1. Ca₃AlN₃ [P4/mmm], ε_[001] = +2%, uniaxial: SG4 (remark: without LO-TO splitting) highest phonon wavenumber at q = 0 (without LO–TO splitting) 935 1/cm
2. MgCu₂In₂S₅ [Cm], +3% isotropic strain within the (010) plane: r2SCAN (remark: without LO-TO splitting) highest phonon wavenumber at q = 0 (without LO–TO splitting) 359 1/cm
3. CdSbBr [P2₁/m], lattice fixed to that of CdSbI: r²SCAN+D3(BJ) (remark: without LO-TO splitting) highest phonon wavenumber at q = 0 (without LO–TO splitting) 193 1/cm
4. Mg₂GeO₄ [Fd-3m], at 3 GPa: PET-OMat-S (machine-learned potential) (remark: without LO-TO splitting) highest phonon wavenumber at q = 0 (without LO–TO splitting) 732 1/cm; vs observed: Mg2GeO4 (Fd-3m) at ambient pressure: highest zone-centre phonon = 777 cm⁻¹ (powder, Raman)